Computed values

| formula | space group | case | method | remark | result | experiment |
|---|---|---|---|---|---|---|
| La3Y3PSb5 | P1 | - | DFT-PBEsol | - | volume 30 Å³ per atom | - |
| C10H10Cl4N2Zn | P21/c | - | rVV10 | - | volume 12 Å³ per atom | volume = 12.59 Å³/atom (173 K, diffraction) |
| Ga5AlB2N8 | P3m1 | at 3 GPa | DFT-HSE06 | - | lattice constant a 3.022 Å; lattice constant c 19.73 Å; density 5.418 g/cm³; mean distance to the nearest neighbour 1.779 Å; shortest distance from B to its first shell of neighbours 1.497 Å; longest distance from B to its first shell of neighbours 1.506 Å | - |
| C10H8Cl2CuI2N2 | P-1 | +1.5% uniaxial strain along [100] | optB88-vdW | - | net magnetic moment 0.0 μB per atom | - |
| AgC2N3 | Pnma | +2.4% biaxial strain in the (100) plane | DFT-r2SCAN | - | volume 15 Å³ per atom | unstrained AgC2N3 (Pnma): volume = 14.53 Å³/atom (diffraction) |
| Ag2MoTe4 (silver molybdenum telluride) | I-42m | - | M05-2X | - | computed band gap 2.8 eV | - |
| intermetallic ScNb2In3 | Cmmm | - | PET-MAD-S 1.6 (machine-learned potential) | - | shear modulus (Hill average) 37.88 GPa; Young's modulus (Hill average) 99.88 GPa; Poisson's ratio (Hill average) 0.319; longitudinal speed of sound in a polycrystal 4.262 km/s; transverse speed of sound in a polycrystal 2.200 km/s; elastic Debye temperature 268.6 K | - |
| SnO2 | P6222 | - | DFT-HSE06 | doubtful | hole mass (harmonic mean over directions) 8.441 m_e | - |